Computed values

[r²SCAN] MnSiB (space group P21/m): K0 = 211 GPa
[r²SCAN] GdYGa₂O₆ (space group No. 26): K0 = 198 GPa
[r²SCAN] Mn₂Fe (space group No. 139): K0 = 98 GPa
[DFT-LDA] GaTi8N4 (space group I4/m): K0 = 193 GPa
[r²SCAN] ZrNi₄Zn (space group No. 216): K0 = 188 GPa
[r²SCAN] ScZrPt (space group No. 62): K0 = 114 GPa
[r²SCAN] LaIrO₄ (space group No. 14): K0 = 115 GPa
[r²SCAN] Y6CoBi2 (space group P-62m), no spin: K0 = 60 GPa
[r²SCAN] Co₁₆Ru₄₇Cu (space group No. 8): K0 = 285 GPa
[GGA-PBEsol] C54 titanium disilicide (space group No. 70): K0 = 153 GPa; vs lab value: bulk modulus = 148.9 GPa (single crystal, Hill average of Nakamura's measured elastic constants)
[r2SCAN+U] In11CrMo12O48 (space group Cmmm): K0 = 210 GPa
[r2SCAN+rVV10] Nd₄GeS₃ (space group No. 139): K0 = 85 GPa
[r2SCAN+rVV10] Lu₂RhTl (space group No. 123): K0 = 92 GPa
[r²SCAN] Mg₃CuGa₃ (space group No. 44): K0 = 62 GPa
[r²SCAN] Tb₃Pt₄Si₄ (space group No. 71): K0 = 136 GPa
[GGA-PBEsol] Mn2FeSi (space group F-43m): K0 = 267 GPa
[r²SCAN] TaRhGe (space group Pnma): K0 = 236 GPa
[r2SCAN+U] Sc₂V₂O₇ (space group No. 227): K0 = 223 GPa
[r²SCAN] ReOs (space group No. 187): K0 = 414 GPa
[r2SCAN+U] Sr₁₆Sc₇TiW₈O₄₈ (space group No. 2): K0 = 163 GPa
[r²SCAN] Ba₃IrO₅ (space group No. 71): K0 = 108 GPa
[r²SCAN] BeGa₂O₄ (space group No. 11): K0 = 161 GPa
[r2SCAN+U] SrFeTeO6 (space group C2): K0 = 99 GPa
[r2SCAN+rVV10] GaSiO₃ (space group No. 162): K0 = 162 GPa
[GGA-PBEsol] Sc₈As₄S₃ (space group No. 12): K0 = 90 GPa
[r2SCAN+rVV10] CaBi₂ (space group No. 12): K0 = 33 GPa
[r²SCAN] CdGa₄Sb₄S (space group No. 82): K0 = 51 GPa
[r2SCAN+rVV10] NiGe₃S₈F₄₈ (space group No. 12): K0 = 19 GPa
[r²SCAN] Y24Al7ReO48 (space group P1): K0 = 147 GPa
[r²SCAN] Sr₃PtP₄ (space group No. 71): K0 = 64 GPa
[r²SCAN] ZrCoSiH (space group No. 129): K0 = 174 GPa
[r²SCAN] Zr₂Cd₃ (space group No. 139): K0 = 85 GPa